First-principles data

Within r2SCAN+rVV10, Ni2P2O6·10H2O [Cm] is found to have a volume of 7.8 Å³/atom. baddeleyite-type TiO2 [P21/c] was studied in r2SCAN meta-GGA, where its magnetic moment equals 0.00 μB/atom. Within r2SCAN+rVV10, NiAs-type VTe [P63/mmc] is found to have a volume of 22.7 Å³/atom. When it is measured, the volume is 20.61 Å³/atom (diffraction). Ti5Co8Rh2In5 [I4/m] was studied in r2SCAN meta-GGA, where its largest atomic moment equals 1.42 μB, its magnetisation equals 0.00 T, its size of the spin polarisation at Fermi level equals 0.00 % and its lead of parallel spins over the best other order equals -37 meV per magnetic atom. TlPd2O3 [R-3m] was studied in r2SCAN meta-GGA, where its calculated band gap equals 0.84 eV. Within r2SCAN+rVV10, YBiCo2Se5 [Cm] is found to have a density of 5.76 g/cm³, an energy above competing phases of 95 meV/atom and a cohesive energy of 4.15 eV/atom. ScTi2Se6 [P-31m] was studied in r2SCAN+rVV10, where its volume equals 22.7 Å³/atom. CoBTe3 [P-3] was studied in r2SCAN+rVV10 (remark: the magnetic order is undecided), where its largest atomic moment equals 2.22 μB, its magnetisation equals 0.10 T, its size of the spin polarisation at Fermi level equals 73 % and its lead of parallel spins over the best other order equals -3 meV per magnetic atom. Within r2SCAN+U, CaAgCoF6 [Cc] is found to have a density of 4.59 g/cm³ and an energy above competing phases of 22 meV/atom. Within r2SCAN meta-GGA, YMo2N3 [P-62m] is found to have a volume of 12.2 Å³/atom. Within r2SCAN+rVV10, Sc2Te3 [Pnma] is found to have a density of 5.55 g/cm³ and a cohesive energy of 4.54 eV/atom. When Sc2Te3 (phase not stated) is measured, the density is 5.29 g/cm³ and the cohesive energy is 4.38 eV per atom (heats of formation). Within r2SCAN+rVV10, PtO2(NO2)(NO3) [P-3] is found to have a formation energy of -0.29 eV/atom.